Simulation summary

formula, space group, case, theory, remark, result, experimental value
hafnium zirconium tin selenide HfZrSn2Se8, -, 2D sheet, LDA, -, electron work function 6.05 eV, -
ordered Ge0.5Sn0.5O, "P4mm, no. 99", -, HSE06@PBE, -, calculated Eg (direct) 2.603 eV, -
cryolite-type Na3NiF6, -, -, PBE+U, -, ΔHf -2.62 eV/atom, -
In2GaAlN4, P3m1, -1% biaxial strain in the (0001) plane, PET-MAD-S 1.6 (machine-learned potential), -, energy relative to the unstrained structure 2.746 meV per atom; mean in-plane normal stress in the tension-positive convention -3.394 GPa, -
ordered In0.5Al0.5Sb, "P-4m2, no. 115", under uniaxial strain of +2.4% in the [001] direction, GGA-PBE, -, lowest Γ-point phonon frequency excluding acoustic modes (imaginary reported as negative) 52.44 cm^-1, -
ZrSi3O8, "C2, no. 5", -, GGA-PBEsol, -, avg. NN distance at the Zr site (4 neighbors) 1.949 Å, -
spinel CdCr2O4, -, spin-unpolarized, SCAN, -, calculated band gap Eg 0.00 eV, -
Ru-Pt compound Ru5Pt3, "Pmm2, no. 25", -, GGA-PBE, -, average DOS within approximately ±0.2 eV of the Fermi level 1.197 states/eV per atom; shear modulus (VRH average) 117.1 GPa; Hill Young's modulus EH 309.1 GPa, -
HfNbC2, P4/mmm, -, GGA-PBE, -, lowest Γ-point phonon frequency excluding acoustic modes (imaginary reported as negative) 185.7 cm^-1, -
Ti-Ni-Cu-Al compound Ti4NiCu3Al4, "Pm, no. 6", +1.5% (001) biaxial strain, PET-OMat-S (machine-learned potential), -, energy relative to the unstrained structure 4.871 meV per atom; mean in-plane normal stress in the tension-positive convention 3.487 GPa, -
GeSi6, R3m, +2% biaxial strain in the (0001) plane, GGA-PBEsol, -, reciprocal of the direction-averaged inverse hole effective mass 0.210 m₀; energy relative to the unstrained structure 10.66 meV per atom; mean in-plane normal stress in the tension-positive convention 4.011 GPa, -
Li3ScGa2S6, -, sheet, GGA-PBEsol, -, CBM depth below vacuum 4.54 eV, -
MnAu2, I4/mmm, at 5 GPa, GGA-PBE, -, lowest Γ-point phonon frequency excluding acoustic modes (imaginary reported as negative) 112.6 cm^-1, -
rubidium cesium scandium fluoride Rb2CsScF6, "I4/m, no. 87", -, r²SCAN, -, conduction-band effective mass 0.52 m₀, -
ordered In0.5Ga0.5N, "P3m1, no. 156", -, PBEsol+D3, -, volume 13.4 A^3/atom, -
tungsten sulfide WS2, "P21/c, no. 14", -, r²SCAN, doubtful: it includes the strain energy of another functional's geometry, ΔHf -0.58 eV/atom, "WS2 (P63/mmc): formation enthalpy = -259.4 kJ/mol, or -0.8962 eV/atom (thermochemical tables)"
ZrCuSiAs, "P4/nmm, no. 129", +2% (001) biaxial strain, GGA-PBEsol, -, average DOS within approximately ±0.2 eV of the Fermi level 0.170 states/eV per atom; energy relative to the unstrained structure 9.594 meV per atom; mean in-plane normal stress in the tension-positive convention 4.766 GPa, -
ordered Cd0.2Hg0.8S, "I-4m2, no. 119", -, Stillinger-Weber (force field), -, single-crystal elastic constant C44 32.14 GPa; Poisson's ratio (Hill) 0.321; polycrystalline longitudinal sound velocity 3.809 km s⁻¹; polycrystalline shear wave velocity 1.956 km s⁻¹; Debye temperature ΘD from the average sound velocity 222.9 K, -
Sn2Ge2SeTe3, "Cm, no. 8", -, GGA-PBE, doubtful, reciprocal of the direction-averaged inverse hole effective mass 0.210 m₀, -
ordered AlP0.75As0.25, "Pmm2, no. 25", -, LDA, -, shear modulus (VRH average) 45.47 GPa; Hill Young's modulus EH 116.0 GPa; Poisson's ratio (Hill) 0.275; estimated Vickers hardness (empirical correlation) 6.865 GPa; polycrystalline longitudinal sound velocity 7.281 km s⁻¹, -
copper fluoride CuF2, "Pbca, no. 61", under uniaxial strain of +1% in the [100] direction, r2SCAN+rVV10, -, "maximum spin magnetic moment on a single atom 0.743 Bohr magnetons; energy relative to the unstrained structure 0.290 meV per atom; uniaxial stress (+ tensile, − compressive) 0.863 GPa", "CuF2 (P21/c): ordered moment = 0.75 μB (for Cu, at 1.9 K, by neutron diffraction, on a powder)"
Mg2CdAsCl3, "P4/mmm, no. 123", -, HSE06+D3(BJ), -, calculated band gap Eg 0.89 eV, -
LaScCO, R3m, on the lattice of LaLuCO, WC, doubtful, average DOS within approximately ±0.2 eV of the Fermi level 0.138 states/eV per atom, -
LuBi2O4Cl, P4/mmm, "-1.5% biaxial strain in the (001) plane, other dimensions held", GGA-PBE, -, ε(0) 22.6, -